Simulation summary

Crystal & Space group & System & Theory & Remark & Result & measured \\
\hline
KAgO (potassium silver oxide) & I4/mmm, tetragonal & Mn dopant on an Ag site, site fraction 1/12 & PBEsol & doubtful & largest spin moment on one atom 3.121 μB & - \\
In$_{5}$AlN$_{6}$ (indium aluminum nitride) & P3m1, trigonal & neutral vacancy on the In sublattice (site 2 of 5), 36-atom supercell & PBE & doubtful & largest spin moment on one atom 0.503 μB & - \\
LiCoPO4 & I-4 & - & WC & - & largest spin moment on one atom 2.595 μB & LiCoPO4 (olivine, orthorhombic, Pnma): ordered moment = 3.54 μB (single crystal, for Co, 2 K, single-crystal neutron diffraction) \\
MnZnBr$_{4}$ (manganese zinc bromide) & P2/m, monoclinic & nanosheet, 1 monolayer & LDA (VWN) & - & largest spin moment on one atom 4.408 μB & - \\
CdMnTe$_{2}$ (cadmium manganese telluride) & P$\bar{3}$m1, trigonal & (11$\bar{2}$0) facet, 8.1 Å slab & LDA & - & largest spin moment on one atom 4.172 μB & - \\
monoclinic chromium(III) chloride & - & nanosheet, 2-layer slab & HSE06 & - & largest spin moment on one atom 3.004 μB & - \\
spinel zinc thiochromite & Fd$\bar{3}$m, cubic & - & PBE & - & largest spin moment on one atom 2.687 μB & - \\
chromium(III) fluoride (CrF$_{3}$) & R$\bar{3}$c, rhombohedral & (10$\bar{1}$0) facet, 7.1 Å slab & HSE06 & - & largest spin moment on one atom 2.424 μB & - \\
CdFeBr$_{4}$ (cadmium iron bromide) & - & nanosheet & WC & - & largest spin moment on one atom 3.512 μB & - \\
half-Heusler titanium cobalt antimonide & F$\bar{4}$3m, cubic & neutral Ti antisite on the Sb site, 24-atom supercell & PBEsol & - & largest spin moment on one atom 0.218 μB & - \\
CrSBr & Pmmn & sheet, 1 layer & PBE & - & largest spin moment on one atom 2.800 μB & - \\
CeAlSi (cerium aluminum silicide) & I4$_{1}$md, tetragonal & (1 1 0) facet, 4.4 Å slab & PBEsol & - & largest spin moment on one atom 0.766 μB & - \\
SrPbGeO$_{4}$ & P2$_{1}$2$_{1}$2$_{1}$, orthorhombic & N dopant on an O site (site 1 of 4), site fraction 1/16 & PBE & doubtful & largest spin moment on one atom 0.538 μB & - \\
gadolinium vanadate (GdVO$_{4}$) & I4$_{1}$/amd, tetragonal & (1 1 0) facet, 7.7 Å slab & LAK & - & largest spin moment on one atom 6.703 μB & - \\
TiGa$_{3}$O$_{6}$ (titanium gallium oxide) & R3, rhombohedral & - & PBEsol & - & largest spin moment on one atom 0.587 μB; energy of mixing from Ga2O3 and Ti2O3 in the R-3c structure 77.94 meV/atom & - \\
CuCrS2 & R3m & (11-20) surface, 3.5 Å film & LDA & - & largest spin moment on one atom 3.150 μB & - \\
NaCrSe$_{2}$ (sodium chromium selenide) & R$\bar{3}$m, rhombohedral & - & PBEsol & - & largest spin moment on one atom 2.794 μB & ordered moment = 2.3 μB (for Cr, neutron diffraction) \\
ReAg2Cl6 & R-3 & sheet, 2 layers & LDA & - & largest spin moment on one atom 1.623 μB & - \\
w-BN & P63mc & neutral N vacancy, 36-atom cell & PBEsol & - & largest spin moment on one atom 0.120 μB & - \\
hexagonal diiron phosphide & - & - & PBE & - & largest spin moment on one atom 2.084 μB & ordered moment = 0.92 μB (single crystal, for Fe, 77 K, polarized neutron diffraction at liquid-nitrogen temperature) \\
hexagonal gadolinium oxide & - & - & WC & - & largest spin moment on one atom 6.889 μB & - \\
LaOH & P4/nmm, tetragonal & N dopant on an O site, site fraction 1/8 & AM05 & - & largest spin moment on one atom 0.403 μB & - \\
Co$_{2}$TiSnO$_{6}$ (cobalt titanium tin oxide) & R3, rhombohedral & - & r²SCAN & - & largest spin moment on one atom 2.617 μB; energy of mixing from CoTiO3 and CoSnO3 in the R-3 structure 25.45 meV/atom & - \\